Cu2NiAg (R3m) was studied in vdW-DF-C09 (remark: doubtful: it includes the strain energy of another functional's geometry), where its formation energy equals 0.16 eV/atom.

orthorhombic GeO8Si2Sn (Immm) was studied in SevenNet-0 (machine-learned potential), where its formation energy equals -2.06 eV/atom.

Within DFT (PBEsol), Ba2LaSbO6 (C2/m) is found to have a formation energy of -2.72 eV/atom.

Within DFT (r2SCAN), cubic HfMn (Pm-3m) (remark: doubtful: the cell isn't fully relaxed) is found to have a formation energy of 0.02 eV/atom.

monoclinic AlN4Sc2Y (P2) was studied in DFT (PBE), where its formation energy equals -1.54 eV/atom.

Within revPBE, cubic N4Nb3Ta (Pm-3m) (remark: doubtful: it includes the strain energy of another functional's geometry) is found to have a formation energy of -0.81 eV/atom.

orthorhombic BiCu3P (Pmm2) was studied in r2SCAN+D3(BJ) (remark: doubtful: it includes the strain energy of another functional's geometry), where its formation energy equals 0.15 eV/atom.

hexagonal CuIn2O6Sn (P-6m2) was studied in MACE-MPA-0 (machine-learned potential), where its formation energy equals -1.38 eV/atom.

monoclinic Ag2O21Ta8 (C2/m) was studied in DFT (PBEsol), where its formation energy equals -2.63 eV/atom.

CuPt-ordered AsIn2P was studied in r2SCAN+D3(BJ) (remark: doubtful: it includes the strain energy of another functional's geometry), where its formation energy equals -0.36 eV/atom.

Within rSCAN, Ge6SSe2Te3 (C2/m) (remark: doubtful: it includes the strain energy of another functional's geometry) is found to have a formation energy of -0.05 eV/atom.

orthorhombic Co2FeMn (Pmmm) was studied in DFT (PBE) (remark: doubtful: it includes the strain energy of another functional's geometry), where its formation energy equals 0.08 eV/atom.

hexagonal C2SiTi (P63mc) was studied in DFT (PBEsol), where its formation energy equals -0.09 eV/atom.

Within DFT-LDA, hexagonal C2MoSiTi2 (P-6m2) is found to have a formation energy of -0.72 eV/atom.

Within MACE-MPA-0 (machine-learned potential), In3NPAs (Cm) is found to have a formation energy of -0.01 eV/atom.

Within DFT (r2SCAN), CsCl-type FRb is found to have a formation energy of -2.84 eV/atom. Experimentally, FRb (Fm-3m) has a formation enthalpy of -131.8 kcal/mol (298 K).

rhombohedral Ag4MnNi3O8 (R-3m) was studied in PBE+U, where its formation energy equals -0.91 eV/atom.

Within DFT (PBEsol), orthorhombic AgAuTa2 (Pmmm) (remark: doubtful: it includes the strain energy of another functional's geometry) is found to have a formation energy of 0.13 eV/atom.

tetragonal CsCuN2Ti (P-4m2) was studied in DFT (PBE) (remark: doubtful: it includes the strain energy of another functional's geometry), where its formation energy equals -0.51 eV/atom.

BaSr2Pb3O9 (P4/mmm) was studied in DFT (PBE), where its formation energy equals -1.58 eV/atom.

tetragonal Ni5SiZn4 (P4/mmm) was studied in DFT (PBEsol) (remark: doubtful: it includes the strain energy of another functional's geometry), where its formation energy equals -0.31 eV/atom.

monoclinic AlAsIn7P7 (Pm) was studied in DFT (PBE) (remark: doubtful: it includes the strain energy of another functional's geometry), where its formation energy equals -0.26 eV/atom.

KBiHf2O6 (Amm2) (started as Cm) was studied in DFT (PBEsol), where its formation energy equals -2.80 eV/atom.

trigonal GeSe4Sn (P-3m1) was studied in PBE+D3(BJ), where its formation energy equals -0.24 eV/atom.

trigonal In3N4Sc (P3m1) was studied in DFT (r2SCAN) (remark: doubtful: it includes the strain energy of another functional's geometry), where its formation energy equals -0.54 eV/atom.

hexagonal InMg10Pb (P-62m) was studied in PET-OMat-S (machine-learned potential), where its formation energy equals -0.03 eV/atom.

Within DFT (PBEsol), tetragonal O6SnSr2Ti (P4/mmm) is found to have a formation energy of -2.79 eV/atom.

L12 Pd3Ti was studied in DFT-LDA, where its formation energy equals -0.69 eV/atom. When Pd3Ti (P63/mmc) is measured, the formation enthalpy is -260 kJ/mol (powder, direct synthesis calorimetry).

tetragonal Ba2O6ScTa (P4/mmm) was studied in SevenNet-0 (machine-learned potential), where its formation energy equals -3.22 eV/atom.

Within revTPSS, orthorhombic Ag3Cu3Sn2 (Pmm2) (remark: doubtful: it includes the strain energy of another functional's geometry) is found to have a formation energy of -0.01 eV/atom.

Within DFT (PBE), BiRuO3 (R3c) (remark: doubtful: it includes the strain energy of another functional's geometry) is found to have a formation energy of -0.93 eV/atom.

rhombohedral Al2AsSb (R3m) was studied in PBE+D3(BJ), where its formation energy equals -0.23 eV/atom.